1. CaPd<sub>4</sub>Si<sub>2</sub> [P4<sub>2</sub>/mnm, #136]: r²SCAN magnetic moment 0.00 μ_B/atom
2. PdPtSi<sub>2</sub> [P2<sub>1</sub>/m, #11]: r²SCAN line resistivity at 8 nm linewidth and 300 K (square cross-section, r2SCAN) 28.4 uOhm cm
3. ordered Hf<sub>0.75</sub>Zr<sub>2.25</sub>O(01-15) [R32, #155]: r²SCAN WF 3.27 eV
4. NdBiAl<sub>2</sub>O<sub>6</sub> [R3, #146]: r2SCAN+rVV10 cell volume per atom 10.7 Å^3/atom
5. BaTi4O9 [Pmmn]: HSE valence-band N<sub>v</sub>*K* at the HSE06 level 1.9, m<sub>h</sub>* in the lightest direction (HSE06) 2.87 mₑ, largest eigenvalue of the HSE06 hole effective mass tensor 25.61 mₑ, HSE06 minimum direct VB1–VB2 splitting near the VBM 0.00 eV, assured p-type complexity factor at the HSE06 level 1.5, assured hole DOS mass m<sub>dh</sub> calculated with the HSE06 hybrid functional 5.80 mₑ
6. Ti<sub>2</sub>CAs [P6<sub>3</sub>/mmc, #194]: r²SCAN theoretical density 5.72 g/cm^3, energy relative to competing phases 14 meV per atom, energy of cohesion 5.97 eV/atom, density of states at the Fermi level 0.64 per eV per atom
7. marcasite-type NiSe<sub>2</sub>(001), without spin polarization: GGA-PBEsol surface formation energy 0.52 J/m^2
8. Cu2AlBSe4 [I-4]: r2SCANh, of the electrons alone, at long wavelengths refractive index anisotropy (Δn) 0.015, optical refractive index 2.675
9. CuAuSiO3 [Cm], no spin: r²SCAN theoretical density 6.82 g/cm^3, energy of cohesion 4.85 eV/atom
10. Mg2Si [Fm-3m]: r2SCANh E<sub>form</sub> -0.21 eV/atom; vs experimental value: formation enthalpy = -67 kJ/mol
11. CaNiN [P42/mmc]: r²SCAN theoretical density 4.28 g/cm^3, energy of cohesion 4.60 eV/atom
12. natrochalcite-type NaNi<sub>2</sub>H<sub>3</sub>S<sub>2</sub>O<sub>10</sub>: r2SCAN+U calculated VBM–CBM gap 3.80 eV
13. Tb<sub>2</sub>Mg<sub>3</sub>Co<sub>2</sub> [Cmmm, #65]: r2SCAN, with independent particles extinction coefficient k of the film at 193 nm 1.55, 193 nm refractive index (RI) of the film 0.73
14. beta-As2Te3 [R-3m]: r2SCAN+rVV10 theoretical density 6.24 g/cm^3, energy relative to competing phases 17 meV per atom, energy of cohesion 2.72 eV/atom; vs experimental value: As2Te3 (C2/m): cohesive energy = 2.64 eV per atom (heats of formation); As2Te3 (monoclinic, C2/m): density = 6.25 g/cm³
15. chalcopyrite ZnSiAs<sub>2</sub>: HSE calculated minimum direct band gap 1.77 eV, calculated fundamental gap including spin–orbit effects 1.70 eV; vs experimental value: smallest direct gap = 2.13 eV (chalcopyrite, 300 K, A transition, pseudodirect material), band gap = 1.74 eV
16. Ga<sub>5</sub>Sb<sub>3</sub>S<sub>3</sub> [Pmm2, #25]: r2SCAN+rVV10 magnetic moment 0.00 μ_B/atom
17. V<sub>2</sub>SiO<sub>5</sub> [I4<sub>1</sub>/amd, #141]: r²SCAN (remark: without scattering by spins) phononic thermal conductivity κ<sub>ph</sub> parallel to the crystallographic a axis at room temperature from the BTE at the r2SCAN level 11.29 W/(m K), lattice contribution to the thermal conductivity along b at room temperature (Boltzmann transport, r2SCAN meta-GGA) 11.29 W/(m K), phonon thermal conductivity along the c axis at room temperature from r2SCAN Boltzmann transport calculations 5.41 W/(m K), isotopically pure average lattice thermal conductivity at room temperature (r2SCAN, BTE) 9.34 W/(m K), phonon thermal conductivity κ<sub>ph</sub> in the direction where it is highest, from the Boltzmann equation with r2SCAN at room temperature 11.29 W/(m K)
18. Pd<sub>5</sub>Si(001) [C2/m, #12]: r²SCAN surface formation energy 1.57 J/m^2
19. HfTa<sub>3</sub>Si<sub>2</sub> [Fmm2, #42]: r²SCAN theoretical density 13.02 g/cm^3, energy relative to competing phases 34 meV per atom, energy of cohesion 7.24 eV/atom, density of states at the Fermi level 0.54 per eV per atom
20. Ti<sub>7</sub>TaN<sub>8</sub> [Fm-3m, #225]: r²SCAN theoretical density 6.76 g/cm^3, energy relative to competing phases 30 meV per atom, energy of cohesion 6.78 eV/atom, density of states at the Fermi level 0.39 per eV per atom
21. LaIn<sub>3</sub>S<sub>6</sub> [P2<sub>1</sub>/m, #11]: r2SCAN+rVV10 theoretical density 5.03 g/cm^3, energy relative to competing phases 17 meV per atom, energy of cohesion 4.27 eV/atom; vs experimental value: LaIn3S6 (orthorhombic, Pbam): density = 4.1 g/cm³ (directly measured density)
22. zircon-type LuAsO<sub>4</sub>(100): r²SCAN ionization energy 7.87 eV
23. Rb2HgAsI6 [Fm-3m], (110) surface: r2SCAN+rVV10 WF 4.97 eV
24. CaNdYBeO<sub>5</sub> [Pna2<sub>1</sub>, #33]: r²SCAN shear modulus G 87 GPa, Young's modulus 220 GPa
25. SmGa3(BO3)4 [R32]: r²SCAN shear modulus G 66 GPa, Young's modulus 178 GPa
26. Ag<sub>2</sub>MgSnSe<sub>4</sub> [P-42m, #111]: AMSET without the carriers' screening of phonons (r2SCAN's bands fitted to HSE06's, with spin-orbit coupling) polar optical phonon (POP) fraction of intrinsic electron scattering at 600 K 94 %, n-type power factor anisotropy at 600 K (AMSET, best-axis peak over worst-axis value at the same doping) 1.0, n-type PF_max at 600 K (AMSET, best axis) 10.4 μW/(cm K²), electrical conductivity at an electron concentration of 10¹⁹ cm⁻³ and 600 K (AMSET) 145 S/cm, μ<sub>e</sub> (n = 10¹⁹ cm⁻³, 600 K, AMSET) 91 cm2/V·s
27. HfMoSb<sub>4</sub> [Cm, #8]: HSE calculated VBM–CBM gap 0.00 eV
28. BaMgTe<sub>2</sub> [Pnma, #62]: r2SCAN+rVV10 B<sub>0</sub> 34 GPa
29. AuTa<sub>3</sub>O<sub>8</sub> [Ibam, #72]: r²SCAN B<sub>0</sub> 217 GPa
30. Cu2ZnSiSe2S2 [C2]: r2SCAN, of the electrons alone, at long wavelengths refractive index anisotropy (Δn) 0.038, optical refractive index 2.743
31. FeIn2S4 [P-3m1]: r2SCAN+rVV10 cell volume per atom 22.9 Å^3/atom
32. SnTe [Pnma, #62]: r2SCAN+rVV10 theoretical density 6.35 g/cm^3, energy relative to competing phases 13 meV per atom, energy of cohesion 3.26 eV/atom; vs experimental value: SnTe (Fm-3m): cohesive energy = 568 kJ/mol, or 2.94 eV per atom (heats of formation); SnTe (cubic, Fm-3m): density = 6.445 g/cm³ (298 K)